Q: What does LDA give for 4H-germanium (started as P63/mmc)?
A: The V/N is 22.6 A^3/atom.
When Ge (Fd-3m) is measured, the volume is 22.64 Å³/atom (298 K, diffraction).

Q: What does HSE06 give for Mg<sub>2</sub>AgGaTe<sub>4</sub> in I-42m?
A: The V/N is 32.3 A^3/atom.

Task: estimate the LDA result for BaSrMo<sub>2</sub>O<sub>8</sub> in Pm (+1.6% biaxial strain in the (100) plane).
Answer: strain-induced change in total energy 1.262 meV per atom and average in-plane normal stress (+ tensile, − compressive) 0.878 GPa

Q: What does r2SCAN give for ScInO<sub>3</sub> in R-3?
A: The m<sub>e</sub>* is 0.45 m_0.

Task: estimate the SevenNet-0 (machine-learned potential) result for Cd<sub>5</sub>MgS<sub>4</sub>Se<sub>2</sub> in Pmm2.
Answer: V/N 26.9 A^3/atom

Task: estimate the r2SCAN+D3(BJ)-ATM result for Sc<sub>2</sub>AlF<sub>9</sub> in P-3m1.
Answer: frequency of the highest optical mode at Γ in the computed cell 703.4 cm^-1 and mixing enthalpy with respect to Pm-3m AlF<sub>3</sub> and Pm-3m ScF<sub>3</sub> -0.643 meV per atom

Q: What does PBEsol give for Ba2SrPbSe4 in P2/m (+1.5% biaxial strain in the (001) plane)?
A: The V/N is 32.5 A^3/atom.

Q: What does PBEsol give for ZrTaNb4N6 in P-6m2?
A: The room-temperature resistivity is 24.3 micro-ohm cm.

Q: What does r2SCAN+D3(BJ) give for Bi2OSeCl2 in Cm?
A: The lattice parameter a is 6.751 angstrom, the unit-cell edge length b is 3.900 angstrom, the c is 11.29 angstrom, the theoretical density is 6.521 g cm⁻³, the mean nearest-neighbour (NN) spacing is 2.679 angstrom and the average distance between O and its 3 nearest neighbours is 2.311 angstrom.

Q: What does r2SCAN give for SrNbNO2 in P4mm?
A: The V/N is 14.0 A^3/atom.

Q: What does r2SCAN+rVV10 give for YZn3Ni2 in Cmmm?
A: The formation energy from the elements is -0.36 eV atom⁻¹.

Task: estimate the r2SCAN result for SrCa<sub>2</sub>Ga<sub>4</sub> in Immm (+3.6% biaxial strain in the (001) plane, other dimensions held).
Answer: mean nearest-neighbour (NN) spacing 2.879 angstrom

Task: estimate the LDA result for SrMg<sub>2</sub>SbBi in P3m1.
Answer: formation energy from the elements -0.73 eV atom⁻¹

Q: What does AM05 give for Mn<sub>3</sub>Si (trimanganese silicide) in Pm-3n?
A: The magnetic moment is 0.40 Bohr magnetons per atom.

Task: estimate the r2SCAN result for TiIr2Ga in I4/mmm.
Answer: bulk resistivity × MFP, basal plane 76.19 10⁻¹⁶ Ω m² and out-of-plane (c-axis) ρλ product 5.505 10⁻¹⁶ Ω m²

Q: What does PBEsol give for ZrPbTe in P4/nmm (on the lattice of ZrGeTe)?
A: The electronic DOS in a window of about ±0.2 eV centered on the Fermi energy is 0.311 states/eV per atom.

Task: estimate the PET-MAD-S 1.6 (machine-learned potential) result for PtInSi in F-43m.
Answer: formation energy from the elements -0.41 eV atom⁻¹

Q: What does HSE03 give for Ti<sub>2</sub>TaPd<sub>3</sub>Ge<sub>3</sub> in Amm2?
A: The electronic DOS in a window of about ±0.2 eV centered on the Fermi energy is 0.373 states/eV per atom.

Task: estimate the PBEsol result for In6PSb5 in C222 (remark: without LO-TO splitting).
Answer: highest phonon wavenumber at q = 0 (without LO–TO splitting) 284 cm^-1

Q: What does PET-OMat-S (machine-learned potential) give for TiCuZn in P4mm?
A: The wavenumber of the lowest-lying optical phonon at the Brillouin zone centre (negative if imaginary) is 85.77 cm^-1.

Task: estimate the r2SCAN result for Y2SbTe in R-3m.
Answer: room-temperature resistivity 22.4 micro-ohm cm

Q: What does LDA give for LiAgSc<sub>2</sub>Se<sub>3</sub>Te in P1?
A: The theoretical band-gap energy is 1.54 eV.

Q: What does r2SCAN give for monoclinic CaGe<sub>2</sub>O<sub>5</sub> (-1% uniaxial strain along [010])?
A: The static k value is 11.2.
Measurements on unstrained CaGe2O5 (phase not stated) find a static permittivity of 10.9 (ceramic, at 10 GHz).

Q: What does r2SCAN+D3(BJ) give for PNO2F6 in Cmmm (remark: doubtful: two programs disagree under rVV10)?
A: The V/N is 11.6 A^3/atom.

Task: estimate the PBEsol+U result for Cs2CdZnF6 in Fm-3m (remark: without LO-TO splitting).
Answer: highest phonon wavenumber at q = 0 (without LO–TO splitting) 456 cm^-1

Task: estimate the r2SCAN result for MgCd<sub>2</sub>S<sub>3</sub> in P3m1 (-3% biaxial strain in the (0001) plane) (remark: without LO-TO splitting).
Answer: highest phonon wavenumber at q = 0 (without LO–TO splitting) 393 cm^-1

Q: What does PET-OMAD-S (machine-learned potential) give for CGe<sub>3</sub>Si<sub>8</sub> in P3m1?
A: The formation energy from the elements is 0.17 eV atom⁻¹.

Q: What does PBEsol give for ordered Si<sub>2.5</sub>Ge<sub>1.5</sub>C in R3m (remark: without LO-TO splitting)?
A: The highest phonon wavenumber at q = 0 (without LO–TO splitting) is 718 cm^-1.

Task: estimate the Stillinger-Weber (force field) result for Hg<sub>3</sub>Zn<sub>5</sub>S<sub>5</sub>Se<sub>3</sub> in P3m1 (+2.4% biaxial strain in the (0001) plane).
Answer: wavenumber of the lowest-lying optical phonon at the Brillouin zone centre (negative if imaginary) 24.15 cm^-1

Task: estimate the PBEsol result for Zr<sub>2</sub>TiPt in P4/mmm.
Answer: c<sub>13</sub> 111.3 GPa, c<sub>33</sub> 175.6 GPa, c<sub>44</sub> 68.98 GPa, Poisson's ratio (Voigt–Reuss–Hill average) 0.331, polycrystalline longitudinal sound velocity 4.730 km/s and transverse sound velocity v<sub>t</sub> of the polycrystalline aggregate 2.376 km/s

Task: estimate the r2SCAN result for orthorhombic cobalt diselenide in Pnnm.
Answer: electronic DOS in a window of about ±0.2 eV centered on the Fermi energy 0.876 states/eV per atom

Task: estimate the PBEsol+DMFT result for V<sub>2</sub>Pt<sub>3</sub>Zn in P4/mmm (+0.75% uniaxial strain along [001]).
Answer: largest long-lived d-shell local moment in the paramagnetic state 0.399 μB, largest instantaneous d-electron local moment 1.955 μB and quasiparticle mass enhancement 1.372